Mg2ZnO3 (magnesium zinc oxide) [Immm], (001) facet, 13.6 Å thick film; HSE06; calculated minimum direct band gap: 2.847 eV
Ga2TeSe [R3m], nanosheet, 2 ML; HSE06@PBE; calculated minimum direct band gap: 1.632 eV; vs observed: GaTe0.5Se0.5 (alloy, monoclinic, C2/m): band gap = 1.8 eV (nanostructure, photoluminescence)
SnGeSSe [R3m], (11-20) facet, 8.0 Å thick film; PBEsol; calculated minimum direct band gap: 0.815 eV
cubic diamond (carbon), (111) facet, H-capped slab of thickness 6.2 Å; PBE0@PBE; calculated minimum direct band gap: 4.324 eV; vs observed: bulk C (diamond, Fd-3m): smallest direct gap = 7.3 eV (Γ25'v to Γ15c)
Pb3Sn2SeTe4 [I4mm], (100) facet, 6.7 Å thick film; PBEsol (remark: doubtful: the gap is so narrow that the bands may be crossed or inverted); calculated minimum direct band gap: 0.448 eV
BaCO3 [C2/m], (100) surface, 6.7 Å film; PBEsol; calculated minimum direct band gap: 3.921 eV
hexagonal lanthanum oxysulfide [P-3m1], (11-20) facet, 4.1 Å thick film; optB86b-vdW; calculated minimum direct band gap: 2.793 eV
Ga5P4As [R3m], (11-20) surface, 3.9 Å film; r2SCAN; calculated minimum direct band gap: 2.306 eV; vs observed: GaP0.8As0.2 (alloy, F-43m): smallest direct gap = 2.44 eV (polycrystal, 1e+17 carriers per cm³, 300 K, electroreflectance)
rock salt aluminum nitride, (001) facet, 10.1 Å thick film; revPBE; calculated minimum direct band gap: 3.491 eV; vs observed: AlN (F-43m): smallest direct gap = 5.93 eV (film, spectroscopic ellipsometry)
AlBNP [P3m1], (11-20) facet, 6.3 Å thick film; HSE06@PBE; calculated minimum direct band gap: 2.772 eV
γ-gallium selenide, nanosheet, 4 ML; r²SCAN+rVV10; calculated minimum direct band gap: 1.520 eV; vs observed: GaSe (R3m): band gap = 2.3 eV (film, doped, 3 layers, 77 K, Scanning tunnelling spectroscopy)
1T-HfS2 [P-3m1], sheet, 1 layer; HSE06@PBE; calculated minimum direct band gap: 3.161 eV
KYF4, (11-20) film, about 8 Å thick (on the ordered crystal's own axes), with Cs for the outermost K; PBE; calculated minimum direct band gap: 6.397 eV
Al2PAs [P3m1], (11-20) facet, 7.9 Å thick film; PBEsol; calculated minimum direct band gap: 1.762 eV
Bi2Sb2SeTe5 [Pm]; LDA (remark: doubtful: the gap is so narrow that the bands may be crossed or inverted); calculated minimum direct band gap: 0.145 eV
cubic strontium fluoride [Fm-3m], (110) facet, 10.2 Å thick film; PBE0@PBE; calculated minimum direct band gap: 8.157 eV
lithium hexafluorohafnate [P-31m], (11-20) facet, 10.1 Å thick film; PBEsol; calculated minimum direct band gap: 4.719 eV
vacancy-ordered double perovskite Cs2SnCl6 [Fm-3m], (110) surface, 14.6 Å film; HSE06@PBE; calculated minimum direct band gap: 4.035 eV; vs observed: bulk Cs2SnCl6 (Fm-3m): optical gap = 4.89 eV (powder, diffuse reflectance)
PdTa2N3Br3 [Cm], sheet, 1 layer; PBE+D3(BJ); calculated minimum direct band gap: 0.973 eV
Al2SeS [P3m1], nanosheet, 4 ML; HSE06@PBE; calculated minimum direct band gap: 3.216 eV
lithium fluoride [Fm-3m], (110) facet, 21.3 Å thick film; PBE; calculated minimum direct band gap: 6.111 eV; vs observed: bulk LiF (Fm-3m): band gap = 13.7 eV (single crystal, optical absorption)
ScInN2 (scandium indium nitride) [P4/mmm]; HSE06; calculated minimum direct band gap: 2.127 eV
BaSrCuO3 (barium strontium copper oxide) [Imm2], (010) facet, 8.0 Å thick film; LDA; calculated minimum direct band gap: 0.774 eV
MgHgSe2 (magnesium mercury selenide) [R3m], (11-20) facet, 6.4 Å thick film; HSE06@PBE; calculated minimum direct band gap: 2.227 eV